Within GGA-PBEsol, strontium chromium rhenium oxide (Sr2CrReO6) [Fm-3m] (remark: doubtful) is found to have an atomic volume of 11.7 Å3/atom. Within MACE-MPA-0 (machine-learned potential), HfZrTi2Mn2Ru2 [P-4m2] is found to have an atomic volume of 15.5 Å3/atom. Within GGA-PBEsol, CsAgCl2 [P4/nmm] is found to have an atomic volume of 30.0 Å3/atom. In the lab, CsAgCl2 (Cmcm) shows a volume of 29.84 Å³/atom (diffraction). TaCrAlC [P-6m2] was studied in r2SCAN+rVV10, where its atomic volume equals 13.0 Å3/atom. Within r²SCAN, Mg2RuGa [P63/mmc] is found to have an atomic volume of 17.5 Å3/atom. Mg3Sc4 [Fmmm] was studied in SOGGA11, where its atomic volume equals 25.5 Å3/atom. Ti2Rh2ZnCu [C2/m] was studied in r²SCAN, where its atomic volume equals 14.6 Å3/atom. Within r2SCAN+D3(BJ)-ATM, InGeS3 [P-31m] is found to have an atomic volume of 22.7 Å3/atom.